B2 CoAl (Pm-3m) by AM05 => DOS near EF (about ±0.2 eV) 0.451 states/eV per atom, Fermi velocity averaged over the Fermi surface 3.107 10⁵ m/s
Ag2CuIn (I-4m2, tetragonal), lattice fixed to that of Ag2CuAl by GGA-PBEsol => average distance from each atom to its closest neighbor 2.727 Å, In-site bond length averaged over the 12 nearest neighbours 2.760 Å
Bi2PbHfO6 (R-3, rhombohedral), at 3 GPa by PBE0 => computed minimum vertical band gap 2.995 eV
NiCu (R-3m, rhombohedral), lattice fixed to that of IrCu by GGA-PBE (remark: doubtful) => DOS near EF (about ±0.2 eV) 1.110 states/eV per atom, DOS spin polarization near EF -49.85 %
LiScTe2 (R-3m, rhombohedral) by PW91 => average electron effective mass 0.48 mₑ
Be3CdS2Te2 (R3m, rhombohedral) by B3LYP => computed minimum vertical band gap 2.615 eV
NiAs-type chromium antimonide, opposite spins on successive (10-10) layers by GGA-PBEsol => DOS near EF (about ±0.4 eV) 0.729 states/eV per atom, largest atomic spin magnetic moment 2.663 μ_B, ΔE vs. ferromagnetic start 101.6 meV per Cr atom; vs experiment: CrSb (B8_1 (NiAs type), P63/mmc): ordered moment 2.7 μB (for Cr, given as 2S, below Neel point, neutron diffraction)
Sr2NbZrO6 (P4/mmm, tetragonal) by PW91 => DOS near EF (about ±0.2 eV) 0.226 states/eV per atom
alpha-calcium pentafluoroaluminate (C2/c, monoclinic), [001], [010] shear strain component = +3% by GGA-PBE => average electron effective mass 0.57 mₑ
SnSiGe2 (Cm) by GGA-PBE => volume 25.8 A^3/atom
Pb2FeN2 (I4/mmm, tetragonal) by GGA-PBEsol => DOS near EF (about ±0.2 eV) 0.634 states/eV per atom, DOS spin polarization near EF -24.28 %, largest atomic spin magnetic moment 2.784 μ_B
24R-silicon carbide by GGA-PBEsol => computed minimum vertical band gap 2.719 eV; vs experiment: SiC (3C, F-43m): smallest direct gap 5.8 eV (X5v-X1c critical point transition, assigned with band calculation, reflectivity)
La2SnN2S2 (P-6m2, hexagonal), at 1 GPa by r²SCAN => volume 20.3 A^3/atom
zirconium carbosulfide MAX phase by GGA-PBEsol => a-axis length 3.382 Å, lattice parameter c 12.09 Å, density 6.281 g/cm3, average distance from each atom to its closest neighbor 2.392 Å; vs experiment: a = 3.409, c = 12.142 Å (303 K, powder X-ray diffraction), density 6.2 g/cm³ (theoretical density from lattice parameters)
wurtzite ZnTe (P63mc) by HSE06 => computed energy band gap 1.77 eV; vs experiment: ZnTe (P63mc): band gap 2.3 eV (nanostructure, micro-photoluminescence of single nanowires at room temperature)
Ba2SnTiO6 (Fm-3m, cubic) by r²SCAN => formation energy from the elements -2.94 eV atom⁻¹
HfZrTiSe6 (P3m1) by MACE-MPA-0 (machine-learned potential) => Hill-averaged shear modulus GH 39.57 GPa, modulus of elasticity (Hill average) 102.8 GPa, second-order elastic constant C11 213.1 GPa, second-order elastic constant C12 54.35 GPa, second-order elastic constant C13 34.25 GPa, second-order elastic constant C33 124.7 GPa
MnFePtNi (Pmmm, orthorhombic) by TPSS => DOS near EF (about ±0.2 eV) 1.025 states/eV per atom, DOS spin polarization near EF -49.63 %, largest atomic spin magnetic moment 3.383 μ_B
zirconia (P42/nmc, tetragonal), uniaxial ε_[110] = +3%, ε⊥ = 0 by LDA => E_strained − E_unstrained 14.74 meV/atom, uniaxial stress σ (positive in tension) 14.27 GPa
ordered In0.25Ga0.5Al0.25Sb (R3m, rhombohedral), biaxially strained by -1% in the (11-20) plane by GGA-PBE => E_strained − E_unstrained 1.850 meV/atom, mean in-plane stress σ∥ (positive = tensile) -0.915 GPa
ordered PtGe0.25Si0.75 (R3, rhombohedral), lattice fixed to that of Ni4GeSi3 by r²SCAN => DOS near EF (about ±0.2 eV) 0.217 states/eV per atom
ordered CuCl0.5Br0.5 (P3m1, trigonal) by PET-MAD-S 1.6 (machine-learned potential) => bulk modulus 56 GPa
beta-tellurium trioxide, biaxially strained by -1.5% in the (0001) plane by GGA-PBEsol => E_strained − E_unstrained 2.615 meV/atom, mean in-plane stress σ∥ (positive = tensile) -2.090 GPa
cobalt(II) selenide (P63/mmc, hexagonal) by GGA-PBE => volume 14.7 A^3/atom; vs experiment: volume 15.12 Å³/atom (diffraction)